{"formula": "YScO3 (yttrium scandate)", "sg": "P3m1", "xc": "DFT (PBEsol)", "calculated direct gap Eg,dir [eV]": 3.848}
{"formula": "2H-gallium(II) sulfide", "observed": "smallest direct gap = 2.92 eV (modulated reflectance at room temperature)", "xc": "PBE+D4", "calculated direct gap Eg,dir [eV]": 1.585}